Calculated properties

crystal	symmetry	case	lab value	theory	result
IrCu5	#123	-	-	r2SCAN	formation energy from the elements 0.08 eV per atom
Ruddlesden–Popper Ti3Sr4O10	-	shear strain of +3% between the [110] and [001] directions	Ti3Sr4O10 (I4/mmm): band gap 3.39 eV (film, 49.3 nm, in the basal plane, ellipsometry and reflectivity)	HSE06	theoretical bandgap energy 3.31 eV